SnSi3Ge4 (P-4m2) by DFT (r2SCAN) => density 4.455 g/cm³, mean distance to the nearest neighbour 2.441 Å
PdPtSi2 (P21/m) by DFT (PBE) => density 9.754 g/cm³, mean distance to the nearest neighbour 2.445 Å, lattice constant a 5.616 Å, lattice constant b 3.587 Å, lattice constant c 6.046 Å, β of the conventional cell 90.15 °
ilmenite-type AgBiO3 by DFT (PBE) => density 7.910 g/cm³, mean distance to the nearest neighbour 2.199 Å, lattice constant a 5.766 Å, lattice constant c 15.96 Å, mean distance from the Ag site to its 6 nearest neighbours 2.497 Å [experiment: density = 8.18 g/cm³ (ilmenite-type, 296 K, from unit cell, neutron powder diffraction), a = 5.641, c = 16.118 Å (diffraction)]
NbSeTe (P6_3mc) by PBE+D3(BJ) => density 7.064 g/cm³, mean distance to the nearest neighbour 2.658 Å, lattice constant a 3.519 Å, lattice constant c 13.13 Å, mean distance from the Nb site to its 6 nearest neighbours 2.693 Å
RuNiCuAl2 (I4mm) by DFT (PBE) => density 7.019 g/cm³, mean distance to the nearest neighbour 2.483 Å, lattice constant a 3.109 Å, lattice constant c 13.57 Å, mean distance from the Cu site to its 14 nearest neighbours 2.757 Å
Zr2NbCN2 (I4mm) by DFT (PBEsol) => density 7.497 g/cm³, mean distance to the nearest neighbour 2.229 Å, lattice constant a 3.203 Å, mean distance from the Zr site to its 6 nearest neighbours 2.272 Å
Re2CoB2 (P4/mbm) by DFT (r2SCAN) => density 15.21 g/cm³, mean distance to the nearest neighbour 2.075 Å, lattice constant a 5.401 Å, lattice constant c 3.391 Å, mean distance from the Co site to its 4 nearest neighbours 2.155 Å
TaNbC2 (Imm2) by DFT (PBE) => density 10.64 g/cm³, mean distance to the nearest neighbour 2.274 Å, lattice constant a 3.054 Å, lattice constant b 5.756 Å, lattice constant c 5.290 Å, mean distance from the C site to its 6 nearest neighbours 2.276 Å